DFT results

crystal, symmetry, system, experiment, functional, remark, result
Co4Al3Si, R3, -, -, r²SCAN, -, a-axis length 6.413 Å; c-axis lattice parameter 7.699 Å; density ρ 6.264 g/cm3; average nearest-neighbour interatomic distance 2.313 Å; shortest Al nearest-neighbour distance 2.353 Å; longest Al–X distance (X = first-shell neighbor) 2.815 Å
PbSrPBr, R3m, -, -, r2SCAN+rVV10, -, a-axis length 4.249 Å; c-axis lattice parameter 23.68 Å; density ρ 5.459 g/cm3; average nearest-neighbour interatomic distance 2.947 Å
CdZnO2, P3m1, +1% uniaxial strain along [1-100], -, r²SCAN, -, a-axis length 3.416 Å; c-axis lattice parameter 16.87 Å; density ρ 6.178 g/cm3; average nearest-neighbour interatomic distance 2.036 Å; shortest Zn nearest-neighbour distance 1.944 Å; longest Zn–X distance (X = first-shell neighbor) 2.046 Å
VTe, Cmcm, -1.2% uniaxial strain along [100], -, PBEsol, -, a-axis length 4.156 Å; b-axis lattice constant 7.230 Å; c-axis lattice parameter 5.503 Å; density ρ 7.172 g/cm3; average nearest-neighbour interatomic distance 2.759 Å; longest V–X distance (X = first-shell neighbor) 2.777 Å
K3Mg2F7, I4/mmm, -2% biaxial strain in the (001) plane, -, r²SCAN, -, a-axis length 3.881 Å; c-axis lattice parameter 21.29 Å; density ρ 3.095 g/cm3; average nearest-neighbour interatomic distance 2.142 Å; shortest K nearest-neighbour distance 2.642 Å; longest K–X distance (X = first-shell neighbor) 2.792 Å
V10MnCuSi4, I-42m, at 10 GPa, -, r²SCAN, -, a-axis length 6.455 Å; c-axis lattice parameter 9.200 Å; density ρ 6.413 g/cm3; average nearest-neighbour interatomic distance 2.331 Å; shortest V nearest-neighbour distance 2.189 Å; longest V–X distance (X = first-shell neighbor) 2.851 Å
Lu3AlO6, Cmc2_1, -, -, HSE06, -, a-axis length 8.687 Å; b-axis lattice constant 10.87 Å; c-axis lattice parameter 5.284 Å; density ρ 8.627 g/cm3; average nearest-neighbour interatomic distance 1.966 Å; shortest Lu nearest-neighbour distance 2.152 Å
InGa4AlP6, Pmm2, -, -, HSE06, -, a-axis length 3.909 Å; b-axis lattice constant 3.911 Å; c-axis lattice parameter 16.65 Å; density ρ 3.958 g/cm3; average nearest-neighbour interatomic distance 2.385 Å
BaIrIn2, Cmcm, -0.5% biaxial strain in the (001) plane, "BaIrIn2 (Cmcm): a = 4.433, b = 11.513, c = 8.06 Å (diffraction, on the paper's own axes)", r²SCAN, -, a-axis length 4.466 Å; b-axis lattice constant 11.58 Å; c-axis lattice parameter 8.099 Å; density ρ 8.867 g/cm3; average nearest-neighbour interatomic distance 2.881 Å; shortest In nearest-neighbour distance 2.798 Å
face-centered cubic Pt, -, -, "a = 3.92 Å (fcc), density 21.45 g/cm³ (native platinum)", PBEsol, -, a-axis length 3.918 Å; density ρ 21.55 g/cm3; average nearest-neighbour interatomic distance 2.770 Å; d_min(Pt–any atom) 2.770 Å
NaNCO, R3m, at 12 GPa, "NaNCO (F5_1 type, R3m) at ambient pressure: density 1.937 g/cm³; NaNCO (R3m) at ambient pressure: a = 3.576, c = 15.1 Å", PBEsol, -, a-axis length 3.166 Å; c-axis lattice parameter 15.10 Å; density ρ 2.470 g/cm3; average nearest-neighbour interatomic distance 1.457 Å; shortest C nearest-neighbour distance 1.180 Å; longest C–X distance (X = first-shell neighbor) 1.222 Å
HfZr2Co9, R-3m, +2% biaxial strain in the (0001) plane, -, r²SCAN, -, a-axis length 4.819 Å; c-axis lattice parameter 23.17 Å; density ρ 9.528 g/cm3; average nearest-neighbour interatomic distance 2.454 Å; shortest Hf nearest-neighbour distance 2.783 Å; longest Hf–X distance (X = first-shell neighbor) 3.205 Å
Pd5AuCu8, Amm2, at 5 GPa, -, r²SCAN, -, a-axis length 4.002 Å; b-axis lattice constant 4.005 Å; c-axis lattice parameter 22.40 Å; density ρ 11.45 g/cm3; average nearest-neighbour interatomic distance 2.492 Å; shortest Cu nearest-neighbour distance 2.423 Å
InSb, Cmcm, -, "InSb (cubic, F-43m): density 5.775 g/cm³ (300 K)", r²SCAN, -, a-axis length 6.079 Å; b-axis lattice constant 6.165 Å; c-axis lattice parameter 18.42 Å; density ρ 6.831 g/cm3; average nearest-neighbour interatomic distance 2.968 Å; shortest In nearest-neighbour distance 3.019 Å
In3GaP4, R-3m, at 3 GPa, -, r²SCAN, -, a-axis length 3.779 Å; c-axis lattice parameter 37.09 Å; density ρ 5.842 g/cm3; average nearest-neighbour interatomic distance 2.654 Å; shortest Ga nearest-neighbour distance 2.576 Å; longest Ga–X distance (X = first-shell neighbor) 2.576 Å
high-temperature BaSiO3, -, +1.2% biaxial strain in the (001) plane, "BaSiO3 (P212121): a = 4.58, b = 5.611, c = 12.431 Å (XRD, on the paper's own axes); unstrained BaSiO3 (orthorhombic, P212121): density 4.399 g/cm³ (298 K)", r²SCAN, -, a-axis length 4.642 Å; b-axis lattice constant 5.685 Å; c-axis lattice parameter 12.35 Å; density ρ 4.350 g/cm3; average nearest-neighbour interatomic distance 1.819 Å; shortest Ba nearest-neighbour distance 2.615 Å
Ta2PdS6, C2/m, -1.5% biaxial strain in the (001) plane, "Ta2PdS6 (C2/m): a = 11.787, b = 3.272, c = 9.971 Å (diffraction, on the paper's own axes)", r2SCAN+D3(BJ), -, a-axis length 11.65 Å; b-axis lattice constant 3.228 Å; c-axis lattice parameter 9.957 Å; density ρ 6.460 g/cm3; average nearest-neighbour interatomic distance 2.396 Å; shortest Ta nearest-neighbour distance 2.468 Å
L12 Pt3Ag, Pm-3m, +1.5% uniaxial strain along [111], "unstrained Pt3Ag (AuCu3 I type (L1_2), Pm-3m): a = 3.9 Å", r²SCAN, -, a-axis length 3.980 Å; density ρ 18.27 g/cm3; average nearest-neighbour interatomic distance 2.795 Å; shortest Ag nearest-neighbour distance 2.795 Å; longest Ag–X distance (X = first-shell neighbor) 2.833 Å; mean ε_trans -0.481 %
VReFe4, F-43m, -, -, r²SCAN, -, a-axis length 6.688 Å; density ρ 10.22 g/cm3; average nearest-neighbour interatomic distance 2.498 Å
CaAg6Sn2, P4/mmm, -, -, r²SCAN, -, a-axis length 4.559 Å; c-axis lattice parameter 9.281 Å; density ρ 7.961 g/cm3; average nearest-neighbour interatomic distance 2.861 Å
TiPdAu, I4mm, -1% uniaxial strain along [110], -, r²SCAN, -, a-axis length 3.340 Å; c-axis lattice parameter 8.565 Å; density ρ 12.21 g/cm3; average nearest-neighbour interatomic distance 2.710 Å; shortest Pd nearest-neighbour distance 2.691 Å; longest Pd–X distance (X = first-shell neighbor) 2.971 Å
Sn2GeSi, R-3m, -, -, r²SCAN, -, a-axis length 4.282 Å; c-axis lattice parameter 42.38 Å; density ρ 5.007 g/cm3; average nearest-neighbour interatomic distance 2.607 Å; shortest Sn nearest-neighbour distance 2.616 Å; longest Sn–X distance (X = first-shell neighbor) 2.735 Å
AlB2-type TaB2, P6/mmm, -, "a = 3.098, c = 3.227 Å, density 12.54 g/cm³ (hexagonal, theoretical density from lattice)", r²SCAN, -, a-axis length 3.094 Å; c-axis lattice parameter 3.308 Å; density ρ 12.27 g/cm3; average nearest-neighbour interatomic distance 2.002 Å; shortest Ta nearest-neighbour distance 2.434 Å; longest Ta–X distance (X = first-shell neighbor) 2.434 Å
HfRh5, Cmmm, +1% biaxial strain in the (001) plane, -, r²SCAN, -, a-axis length 3.907 Å; b-axis lattice constant 11.86 Å; c-axis lattice parameter 3.829 Å; density ρ 12.97 g/cm3; average nearest-neighbour interatomic distance 2.710 Å; shortest Hf nearest-neighbour distance 2.735 Å
Mg3TeSe2, Immm, -2% biaxial strain in the (010) plane, -, HSE06, -, a-axis length 3.885 Å; b-axis lattice constant 5.707 Å; c-axis lattice parameter 11.69 Å; density ρ 4.593 g/cm3; average nearest-neighbour interatomic distance 2.697 Å; shortest Se nearest-neighbour distance 2.648 Å
BaZnO2, P3121, +1% uniaxial strain along [0001], "unstrained BaZnO2 (hexagonal, distorted low-quartz type, P3121): a = 5.886 Å", HSE06, -, a-axis length 5.875 Å; c-axis lattice parameter 6.800 Å; density ρ 5.753 g/cm3; average nearest-neighbour interatomic distance 2.113 Å; shortest Zn nearest-neighbour distance 1.936 Å; longest Zn–X distance (X = first-shell neighbor) 2.034 Å
Sn6S5, C2/m, -1.6% uniaxial strain along [001], -, r²SCAN, -, a-axis length 7.130 Å; b-axis lattice constant 12.92 Å; c-axis lattice parameter 6.481 Å; density ρ 5.255 g/cm3; average nearest-neighbour interatomic distance 2.657 Å; shortest S nearest-neighbour distance 2.627 Å
VCd3, Pm-3m, -, -, r²SCAN, not the ground state, a-axis length 4.291 Å; density ρ 8.160 g/cm3; average nearest-neighbour interatomic distance 3.034 Å; shortest V nearest-neighbour distance 3.034 Å; longest V–X distance (X = first-shell neighbor) 3.034 Å
Mo2S2SeTe, P3m1, -, -, r2SCAN+D3(BJ), -, a-axis length 3.289 Å; c-axis lattice parameter 12.88 Å; density ρ 6.369 g/cm3; average nearest-neighbour interatomic distance 2.482 Å; shortest Te nearest-neighbour distance 2.700 Å; longest Te–X distance (X = first-shell neighbor) 2.700 Å
Cu2CdSiSe2Te2, Fmm2, -1.5% biaxial strain in the (100) plane, -, HSE06, -, a-axis length 8.486 Å; b-axis lattice constant 8.374 Å; c-axis lattice parameter 11.25 Å; density ρ 5.658 g/cm3; average nearest-neighbour interatomic distance 2.443 Å; shortest Cu nearest-neighbour distance 2.443 Å
V6MnCo, Cmmm, -, -, r²SCAN, -, a-axis length 5.806 Å; b-axis lattice constant 17.41 Å; c-axis lattice parameter 5.806 Å; density ρ 7.120 g/cm3; average nearest-neighbour interatomic distance 2.504 Å; shortest V nearest-neighbour distance 2.493 Å
C2H6Cd, P2_1/c, -, -, HSE06+D3, -, a-axis length 7.300 Å; b-axis lattice constant 7.569 Å; c-axis lattice parameter 8.077 Å; density ρ 2.423 g/cm3; average nearest-neighbour interatomic distance 1.208 Å; conventional-cell β 118.9 degrees